Computed values

Ag1 Cs2 F6 Sc1 in Fm-3m by PBEsol -> bulk modulus 49 GPa
ordered Ru2Hf0.5Zr0.5Si2 in P4/mmm by WC -> volume 15.3 Å³/atom
PbCdSSe in P3m1, +1% uniaxial strain along [11-20] by r2SCAN -> hole mass (harmonic mean over directions) 0.528 m_e, energy relative to the unstrained cell 0.373 meV/atom, uniaxial stress, positive in tension 0.529 GPa
ordered PbZr0.5Ti0.5O3 in R3m, (0001)-plane biaxial strain: +0.8% by PBEsol -> hole mass (harmonic mean over directions) 0.621 m_e, energy relative to the unstrained cell 1.311 meV/atom, mean in-plane stress, positive in tension 2.253 GPa
CoCu2 in I4/mmm, +2% biaxial strain in the (110) plane by WC -> density of states within about 0.2 eV of the Fermi level 0.790 states/eV per atom, mean Fermi velocity 3.594 10⁵ m/s, spin polarisation near the Fermi level -59.73 %, largest spin moment on one atom 1.624 μB
Bi1 O6 Rb1 Zr2 in P4/mmm, using the CsBiZr2O6 cell parameters by PBE -> mean distance to the nearest neighbour 2.255 Å, mean distance from the Rb site to its 12 nearest neighbours 3.109 Å
ordered MoSe1.5Te0.5 in P3m1 by LDA (remark: doubtful: it includes the strain energy of another functional's geometry) -> formation energy -0.58 eV/atom
Ag1 Br1 Cl1 Na1 in R3m, (0001)-plane biaxial strain: -1.5% by PET-OMat-S (machine-learned potential) -> volume 24.1 Å³/atom
Sc2GaN3 in P-3m1, -2.25% biaxial strain in the (0001) plane by MACE-MPA-0 (machine-learned potential) -> lowest optical phonon at the zone centre (negative if imaginary) 115.0 cm⁻¹
ordered Ga0.375Al0.625As in P3m1, (11-20)-plane biaxial strain: -2.4% by r2SCAN -> volume 22.1 Å³/atom
cubic perovskite RbGeBr3 by WC (remark: doubtful: the gap is so narrow that the bands may be inverted) -> mean electron effective mass 0.06 m_e
In6BAs7 in R3m by PET-MAD-S 1.6+D3(BJ) (machine-learned potential) -> volume 26.0 Å³/atom
RuNiSi4 in P4/mmm by PBEsol -> volume 13.9 Å³/atom
ordered W0.5Mo0.5Te2, two-dimensional (2D) nanosheet by PBE -> mean distance to the nearest neighbour 2.740 Å, height between the outermost atoms 3.626 Å, lattice constant a 3.562 Å, lattice constant b 6.170 Å, mean distance from the Te site to its 3 nearest neighbours 2.741 Å
ilmenite-type CaSnO3 by LDA (VWN) -> calculated smallest direct gap 3.325 eV
Al1 As2 Ga2 P1 in P3m1 by LDA -> hole mass (harmonic mean over directions) 0.126 m_e
α-cristobalite SiO2 in P41212, (100)-plane biaxial strain: +2% by PW91 -> volume 14.1 Å³/atom; vs measured: unstrained SiO2 (P41212): volume = 14.35 Å³/atom (diffraction)
wurtzite GaAs in P63mc by PBEsol -> volume 22.7 Å³/atom; vs measured: GaAs (F-43m): volume = 22.59 Å³/atom (diffraction)
Cd1 Pb1 Se2 in P4mm by LDA (VWN) -> density of states within about 0.2 eV of the Fermi level 0.183 states/eV per atom, mean Fermi velocity 5.416 10⁵ m/s
InB3N4 in Imm2 by r2SCAN+rVV10 -> mean electron effective mass 1.02 m_e
α-HGaO2 in Pnma by LDA -> calculated smallest direct gap 3.178 eV; vs measured: HGaO2 (α, Pnma): optical gap = 5.27 eV (direct allowed transition, sol-gel dip-coated film on quartz, UV-VIS absorption)
Te2 V1, two-dimensional (2D) nanosheet, +1% equibiaxial in-plane strain by HSE06 (remark: doubtful) -> net magnetic moment 0.48 μB/atom
ordered Ba0.5Sr0.5ZrO3 in Cmmm by PBEsol (remark: doubtful: it includes the strain energy of another functional's geometry) -> formation energy -3.38 eV/atom
K1 La1 O6 Ru2 in P4/mmm, under +6.75% shear between [100] and [001] by MACE-MPA-0 (machine-learned potential) -> energy relative to the unstrained cell 11.07 meV/atom, shear stress 4.103 GPa